{"compound": "HfBe2(11-20)", "space_group": "P6/mmm", "system": "11.3 Å thick film", "method": "DFT-HSE06", "computed electronic band gap [eV]": 0.0}
{"compound": "PbAlCa4Ba2", "space_group": "P-1", "method": "DFT-HSE06", "computed electronic band gap [eV]": 0.0}
{"compound": "Zn8S6TeSe", "space_group": "Pm", "method": "B1WC", "computed electronic band gap [eV]": 1.7}
{"compound": "CdAg2GeS2Se2", "space_group": "Fmm2", "method": "DFT-HSE06", "computed electronic band gap [eV]": 1.2}
{"compound": "Bi2S2Se", "space_group": "Immm", "method": "rev-vdW-DF2", "computed electronic band gap [eV]": 0.8}
{"compound": "AlB2-type YB2", "method": "HSE12", "computed electronic band gap [eV]": 0.0, "experimental value": "band gap 0 eV (metallic, no gap)"}
{"compound": "Ga4Zr4TiHf", "space_group": "P4/m", "method": "BLYP", "computed electronic band gap [eV]": 0.0}
{"compound": "AuAsTe(100)", "space_group": "C2/m", "system": "17.2 Å thick film", "method": "DFT-HSE06", "computed electronic band gap [eV]": 0.0}
{"compound": "MgZnSiO4", "space_group": "Imma", "method": "HSE06@PBE", "computed electronic band gap [eV]": 4.8}
{"compound": "K4CdBi2", "space_group": "R-3m", "system": "(11-20) surface, 9.1 Å film", "method": "N12-SX", "computed electronic band gap [eV]": 0.6}
{"compound": "MoWS2Te2", "space_group": "Pm", "method": "rev-vdW-DF2", "computed electronic band gap [eV]": 0.5}
{"compound": "monoclinic ZnAs2", "method": "SCAN+rVV10", "computed electronic band gap [eV]": 0.4, "experimental value": "band gap 0.98 eV (300 K, exciton line in transmission plus binding energy)"}
{"compound": "AuLiH2(11-20)", "space_group": "R-3m", "system": "11.0 Å thick film", "method": "DFT-r2SCAN", "remark": "doubtful: the k-points may have missed a band edge, or a crossing of bands", "computed electronic band gap [eV]": 1.2}
{"compound": "Al3ZnSr2", "space_group": "Cm", "method": "DFT-r2SCAN", "computed electronic band gap [eV]": 0.0}
{"compound": "Mg3Si2(100)", "space_group": "P4_32_12", "system": "10.4 Å thick film", "method": "DFT-HSE06", "computed electronic band gap [eV]": 0.0}
{"compound": "Al5PSb4(11-20)", "space_group": "R3m", "system": "6.4 Å thick film", "method": "HISS", "computed electronic band gap [eV]": 0.8}
{"compound": "Ga2Mn2Si", "space_group": "P-3m1", "method": "DFT-r2SCAN", "computed electronic band gap [eV]": 0.0}
{"compound": "In4HgP4S(11-20)", "space_group": "R3m", "system": "8.3 Å thick film", "method": "DFT-HSE06", "computed electronic band gap [eV]": 2.0}
{"compound": "Tb2O3", "space_group": "P-3m1", "system": "(0001) surface, 5.8 Å film", "method": "DFT-HSE06", "remark": "doubtful", "computed electronic band gap [eV]": 4.4, "experimental value": "bulk Tb2O3 (Ia-3): band gap 3.8 eV"}
{"compound": "Ag2Al", "space_group": "P4/nmm", "system": "(001) surface, 12.0 Å film", "method": "DFT-PBEsol", "computed electronic band gap [eV]": 0.0}
{"compound": "BiSnCuSe3(001)", "space_group": "P2_1/m", "system": "8.8 Å thick film", "method": "DFT-HSE06", "computed electronic band gap [eV]": 1.1}
{"compound": "TiZr2HfS8", "space_group": "P2", "system": "two-dimensional crystal, 1 monolayer", "method": "HSE06+D3", "computed electronic band gap [eV]": 1.6}
{"compound": "Cd2Zn3STe4", "space_group": "R3m", "system": "(11-20) surface, 6.5 Å film", "method": "DFT (LDA)", "computed electronic band gap [eV]": 1.6}
{"compound": "Al2MgSe4", "space_group": "R-3m", "system": "two-dimensional crystal, 2 layers thick", "method": "rVV10", "computed electronic band gap [eV]": 1.0}
{"compound": "TaPd3", "space_group": "Pmmn", "system": "(100) surface, 6.8 Å film", "method": "r2SCAN+SOC", "computed electronic band gap [eV]": 0.0}
{"compound": "In2Pd5Ge(100)", "space_group": "Pbam", "system": "8.4 Å thick film", "method": "DFT-r2SCAN", "computed electronic band gap [eV]": 0.0}
{"compound": "GaTa4Hf4Si3", "space_group": "P2", "method": "DFT-HSE06", "computed electronic band gap [eV]": 0.0}
{"compound": "D019 Ir3W(10-10)", "space_group": "P6_3/mmc", "system": "14.3 Å thick film", "method": "r2SCAN+D3(BJ)-ATM", "computed electronic band gap [eV]": 0.0}
{"compound": "AgZnGa", "space_group": "P3m1", "system": "(11-20) surface, 7.3 Å film", "method": "DFT-HSE06", "computed electronic band gap [eV]": 0.0}
{"compound": "AuPtCu7", "space_group": "Imm2", "method": "DFT-r2SCAN", "computed electronic band gap [eV]": 0.0}
{"compound": "Cu4Ca2SiGe", "space_group": "P-3m1", "method": "PBEsol+D3", "computed electronic band gap [eV]": 0.0}
{"compound": "In3AlGa2N6", "space_group": "P1", "method": "GW (G₀W₀@HSE06)", "computed electronic band gap [eV]": 1.9}